DFT results

formula, symmetry, case, theory, remark, result, measured
chalcopyrite AgInSe2, I-42d, +1.5% biaxial strain in the (110) plane, AM05, doubtful: the gap is so narrow that the bands may be crossed or inverted, calculated Eg (direct) 0.057 eV, "unstrained AgInSe2 (I-42d): band gap = 1.2 eV (powder, optical band gap)"
Ni6In2C, Fm-3m, -, DFT-r2SCAN, -, ρ(300 K) 18.6 μΩ-cm, -
Pb3SnTe4, R-3m, -, r2SCAN+rVV10, doubtful, electron effective mass 0.15 mₑ, -
Y2LuCrO, P4/mmm, at 15 GPa, DFT-HSE06, without LO-TO splitting, highest-frequency Γ mode without LO–TO splitting 516 cm^-1, -
YSc2In3Te6, C2/m, -, DFT-r2SCAN, -, average nearest-neighbor distance at the 6-coordinate Te site 3.194 Å, -
NiZnGa, Amm2, -, DFT (LDA), -, mean atomic volume 14.1 Å^3/atom, -
PtAg2Cu, Cmmm, -, MS2, -, mean atomic volume 15.0 Å^3/atom, -
LiAuH2, R-3m, -1% uniaxial strain along [11-20], vdW-DF2, -, E_strain 0.192 meV/atom; uniaxial stress (tension positive) -0.346 GPa, -
TiPtAl2, P4/mmm, -, TM, -, mean atomic volume 15.0 Å^3/atom, -
Nb5Ag, Cmmm, +1.5% uniaxial strain along [100], DFT-HSE06, -, "near-Fermi-level density of states (DOS, window half-width ≈ 0.2 eV) 0.688 states/eV per atom; E_strain 1.858 meV/atom; uniaxial stress (tension positive) 2.494 GPa", -
K4Li4SeSTe2, I4mm, -, HSEsol+SOC, -, electron effective mass 0.29 mₑ, -
HgPbCl6, R-3, -, optB88-vdW, -, formation enthalpy -0.81 eV atom⁻¹, -
NbRh3, Pm-3m, -1% biaxial strain in the (111) plane, DFT-PBEsol, -, mean atomic volume 14.0 Å^3/atom, unstrained NbRh3 (Pm-3m): volume = 14.43 Å³/atom (diffraction)
Li2GeMoN4, I-4, -1% biaxial strain in the (001) plane, DFT-PBEsol, -, E_strain 0.758 meV/atom; ⟨σ∥⟩ (tension positive) -1.048 GPa, -
LiSr2NS, P4/mmm, -, DFT-PBEsol, -, calculated Eg (direct) 0.392 eV, -
GaAl2N3, I-4m2, "-4.5% uniaxial strain along [001], other dimensions held", DFT-PBEsol, -, calculated electronic band gap 3.18 eV, "GaAl2N3 (alloy, P63mc): band gap = 4.87 eV (film, optical transmittance and reflectance)"
2H-WSe2, P63/mmc, +3% uniaxial strain along [11-20], PET-OMAD-S+D3(BJ) (machine-learned potential), -, mean atomic volume 19.1 Å^3/atom, unstrained WSe2 (P63/mmc): volume = 20.26 Å³/atom (diffraction)
AuIn3As2Te2, P-4m2, -, HSE12, -, calculated electronic band gap 0.19 eV, -
Sc2LaCu, P4mm, -, DFT-PBEsol, -, lowest zone-centre optic mode frequency (negative when imaginary) 77.99 cm^-1, -
In3Ga2P2As3, C2, on the lattice of In3Ga2P2Sb3, DFT-HSE06, -, calculated Eg (direct) 0.203 eV, -
Mg2Pb4Se5Te, P3m1, -, DFT-PBEsol, -, direction-averaged optical dielectric constant 8.019; zero-frequency electronic refractive index (directional average) 2.832, -
In2AlBAs4, Amm2, -, DFT-PBEsol, without LO-TO splitting, highest-frequency Γ mode without LO–TO splitting 527 cm^-1, -
FrRbKNaOBr2, Imm2, -, PET-MAD-S 1.6+D3(BJ) (machine-learned potential), -, isotropic aggregate VS 1.455 km/s; elastic-constant Debye temperature TD 151.8 K, -
TiSi4C5, I-4m2, -, PBEsol+DMFT, -, maximum dynamically screened moment of a d shell in the paramagnetic state 0.036 Bohr magnetons; maximum short-time (τ = 0) d-shell moment 1.442 Bohr magnetons, -